Simulation summary

[DFT-PBEsol] NbMnC in Pnc2: cell volume per atom = 11.6 Å3/atom
[DFT-r2SCAN] LiIrGa2 in Fm-3m, +3% biaxial strain in the (001) plane: cell volume per atom = 13.9 Å3/atom; vs expt.: unstrained LiIrGa2 (Fm-3m): volume 13.53 Å³/atom (diffraction)
[MS2] cubic Cu3 Pt1 in No. 221: cell volume per atom = 12.2 Å3/atom
[DFT (LDA)] TiVCN in R3m: cell volume per atom = 8.9 Å3/atom
[PET-OMat-S (machine-learned potential)] orthorhombic Cu1 Na1 O4 V1 in No. 63: cell volume per atom = 12.5 Å3/atom
[revPBE+D3(BJ)] cubic silver(I) oxide in No. 224: cell volume per atom = 18.0 Å3/atom; vs expt.: volume 17.50 Å³/atom (diffraction)
[PET-OMAD-S (machine-learned potential)] trigonal C3 Ge3 Si5 Ta1 in No. 156: cell volume per atom = 15.5 Å3/atom
[DFT-PBEsol] SnPb6Ge7 in C2: cell volume per atom = 31.2 Å3/atom
[rev-vdW-DF2] SnSb2Te4 in R-3m: cell volume per atom = 32.6 Å3/atom; vs expt.: volume 31.94 Å³/atom (diffraction)
[DFT-PBE] rhombohedral sodium indate in No. 166, under biaxial strain of +2.4% in the (0001) plane: cell volume per atom = 13.4 Å3/atom
[DFT (LDA)] trigonal Ga2 Se3 Te1 Tl2 in No. 156: cell volume per atom = 27.4 Å3/atom
[DFT-PBEsol] cubic lead(II) chloride in No. 225, uniaxially strained by +1.5% along [110]: cell volume per atom = 27.8 Å3/atom; vs expt.: unstrained PbCl2 (Pnma): volume 25.91 Å³/atom (diffraction)
[EAM (force field)] PdPt5 in P-6m2: cell volume per atom = 15.1 Å3/atom
[DFT-PBE] tetragonal Pb1 Se6 Sn1 Ti2 in No. 123: cell volume per atom = 25.0 Å3/atom
[PET-OMat-S (machine-learned potential)] GaAlN2 in P3m1, +2% biaxial strain in the (0001) plane: cell volume per atom = 11.5 Å3/atom
[DFT-PBE] cubic Os1 Pb1 in No. 198: cell volume per atom = 19.9 Å3/atom